Calculated properties

Formula	Space group	System	Method	Remark	Result	experimental value
GeSiC$_2$	P3m1, no. 156	-	GGA-PBEsol	-	lowest optical phonon at the zone centre (negative if imaginary) 131.2 cm⁻¹	-
CdTeMoO$_6$	-	two-dimensional crystal, uniaxially strained in-plane by +1.5%, normal to a shortest lattice vector	DFT-LDA	-	electron affinity 5.1 eV	-
In$_2$Al$_8$P$_5$Sb$_5$	Cm, no. 8	uniaxial [010] strain of +4.5%, laterally clamped	PBE+D3	-	mean electron mass 0.13 m_e	-
InS	-	two-dimensional crystal, biaxially strained in plane by +0.75%	MS2	-	ionization energy 6.5 eV	-
HfV$_2$WN$_2$	P4mm, no. 99	-	LAK	-	density of states within about 0.2 eV of the Fermi level 0.509 states/eV per atom	-
Cd4SSeTe2	Pm	+2.4% biaxial strain in (001), no Poisson relaxation	GGA-PBEsol	-	mean distance to the nearest neighbour 2.667 Å; shortest distance from Cd to its first shell of neighbours 2.565 Å; longest distance from Cd to its first shell of neighbours 2.875 Å	-
Rb$_2$Ti$_3$CrO$_9$	C2/m, no. 12	-	r²SCAN	-	net moment 0.0 μB/atom	-
Sr2TiSnO6	I4/m	-1.6% uniaxial strain along [001]	GGA-PBEsol	-	lattice constant a 5.613 Å; lattice constant c 7.901 Å; density 5.842 g/cm³; mean distance to the nearest neighbour 2.082 Å; shortest distance from Sn to its first shell of neighbours 2.026 Å; longest distance from Sn to its first shell of neighbours 2.058 Å	-
Y$_8$O$_8$STe$_3$	P4/mmm, no. 123	under 4 GPa pressure	GGA-PBEsol	-	volume 17 Å³/atom	-
BaCl$_2$	Pnma, no. 62	with the lattice vectors of BaBr$_2$	GGA-PBE	-	mean electron mass 0.39 m_e	-
AlBN2	R3m	+0.5% uniaxial strain along [0001]	GGA-PBEsol	-	computed smallest direct gap 3.792 eV	-
FeCoMn$_2$	Fm$\bar{3}$m, no. 225	-	r²SCAN	-	density of states within about 0.2 eV of the Fermi level 1.708 states/eV per atom; mean Fermi velocity 2.219 10⁵ m/s; spin polarisation near the Fermi level -14.53 %; largest spin moment on one atom 2.957 μB	-
CsRbSn$_2$Cl$_6$	P4/mmm, no. 123	-	GGA-PBEsol	-	mean electron mass 0.13 m_e	-
Cu$_2$AlGaO$_4$	P$\bar{3}$m1, no. 164	under 3 GPa pressure	GGA-PBEsol	-	lowest optical phonon at the zone centre (negative if imaginary) 58.89 cm⁻¹	-
Mo2Se3Te	Imm2	-	r2SCAN+D3(BJ)	-	hole mass (harmonic mean over directions) 1.094 m_e	-
AuGaC2O6	R-3	-	PET-OMat-S (machine-learned potential)	without LO-TO splitting	top optical phonon 1357 cm-1	-
La$_2$MnVO$_6$	P2$_1$/c, no. 14	-	PBE+U	-	largest spin moment on one atom 4.540 μB	-
cubic Na$_3$SbSe$_4$	I$\bar{4}$3m, no. 217	-	GW (G0W0@PBEsol)	-	computed band gap 2.1 eV	-
TaNb$_3$C$_4$	Cmmm, no. 65	-1% equibiaxial strain in (001)	GGA-PBE	-	lattice constant a 6.273 Å; lattice constant b 8.877 Å; lattice constant c 3.188 Å; density 9.498 g/cm³; mean distance to the nearest neighbour 2.217 Å; shortest distance from C to its first shell of neighbours 2.211 Å	-
MnFe$_2$Pt$_3$	P4/mmm, no. 123	-	GGA-PBE	-	density 14.54 g/cm³; mean distance to the nearest neighbour 2.695 Å; lattice constant a 2.775 Å; lattice constant c 11.15 Å; mean distance from the Pt site to its 12 nearest neighbours 2.727 Å	-
GaAl$_4$As$_5$	Imm2, no. 44	+1% [001] uniaxial strain	DFT-LDA	-	energy relative to the unstrained cell 0.518 meV/atom; uniaxial stress, positive in tension 0.768 GPa	-
Nb$_2$CSi	Pmmn, no. 59	-	rev-vdW-DF2	doubtful: it includes the strain energy of another functional's geometry	energy of formation -0.4 eV/atom	-
NiO	R$\bar{3}$m, no. 166	-	GGA-PBEsol	-	shear modulus (Hill average) 77.27 GPa; Young's modulus (Hill average) 207.9 GPa; elastic constant C11 325.0 GPa; elastic constant C12 166.1 GPa; elastic constant C13 186.7 GPa; elastic constant C33 288.9 GPa	shear modulus 90.5 GPa (trigonal, single crystal, 296 K, Hill average from single-crystal constants, ultrasonic pulse), Young's modulus 231.9 GPa (single crystal, 298 K, Voigt-Reuss-Hill average of measured pseudocubic elastic constants)
CuBiF4	R-3m	at 10 GPa	LAK	doubtful	mean electron mass 1.11 m_e	-